[vdW-DF-cx] Na4ZnSb2 [R-3m]: theoretical band gap = 0.82 eV
[vdW-DF3-opt2] Sr6Ca6SnSi5 [P-6], +1.5% biaxial strain in the (0001) plane: theoretical band gap = 0.00 eV
[OFR2] Au1 Pd3 [Cmmm], at 1.5 GPa: theoretical band gap = 0.00 eV
[DFT-PBEsol] Cs1 O4 Rb2 Re1 [I-4]: theoretical band gap = 1.95 eV
[SCAN] cubic potassium manganese chloride: theoretical band gap = 3.77 eV
[CAM-B3LYP] ordered Zn0.5Cd0.5Se2 [P2_1/c], +4.5% shear strain between [001] and [010]: theoretical band gap = 4.32 eV
[PBEsol0] SnGeSc4Te8 [R3m]: theoretical band gap = 1.76 eV
[DFT-PBEsol] Y2Pt [Pnma], +1% biaxial strain in the (100) plane: theoretical band gap = 0.00 eV
[AM05] velikite (Cu2HgSnS4): theoretical band gap = 0.00 eV; vs experiment: band gap 0.9 eV (powder, diffuse reflectance)
[DFT-PBEsol] As4 B1 Ga1 Rb6 [C2], on the lattice of Cs6GaBAs4: theoretical band gap = 0.84 eV
[DFT (LDA)] tungsten diselenide [P-6m2], at 2 GPa: theoretical band gap = 1.13 eV; vs experiment: WSe2 (P-6m2): optical gap 1.74 eV (film, 1 layer, 0 K, photoluminescence of the neutral exciton)
[HSEsol] KTaO3 [Pm-3m], +1% biaxial strain in the (110) plane: theoretical band gap = 3.33 eV; vs experiment: unstrained KTaO3 (Pm-3m): band gap 3.4 eV
[DFT (LDA)] C16H12N8Te2 [P-1]: theoretical band gap = 1.82 eV
[DD-RSH-CAM] GaBPAs [R3m]: theoretical band gap = 1.31 eV
[DFT-HSE06] ordered MgHfSb0.5As0.5 [Cmcm]: theoretical band gap = 0.00 eV
[DFT (LDA)] silver copper sulfide [Cmcm]: theoretical band gap = 0.19 eV; vs experiment: AgCuS (room-temperature orthorhombic (beta), Cmc21): band gap 1.25 eV (powder, 300 K, diffuse reflectance)
[HSE06+D3(BJ)] As6 O12 Os1 [R-3]: theoretical band gap = 0.00 eV
[DFT-HSE06] ordered Hf0.5Zr1.5MoSi2 [Amm2], -1% biaxial strain in the (001) plane: theoretical band gap = 0.00 eV
[DFT-PBEsol] Al1 Cd1 Cs1 P2 [C2/m]: theoretical band gap = 1.02 eV
[WC] WO3 [P6/mmm], on the lattice of UO3: theoretical band gap = 0.00 eV; vs experiment: WO3 (P21/c): band gap 2.6 eV (n-type)
[DFT-HSE06] Ag3 Au1 Sr4 [Pmm2]: theoretical band gap = 0.00 eV
[DFT-r2SCAN] Hf3 Ni4 [I4/mmm], on the lattice of Ti3Ni4: theoretical band gap = 0.00 eV
[DFT-HSE06] Cu4O3 [I41/amd], -2.4% biaxial strain in the (110) plane (remark: doubtful): theoretical band gap = 1.77 eV; vs experiment: Cu4O3 (I41/amd): band gap 1.34 eV (film, UV-visible transmission)
[PBE0] ordered AlAs0.25Sb0.75 [Fmm2]: theoretical band gap = 2.33 eV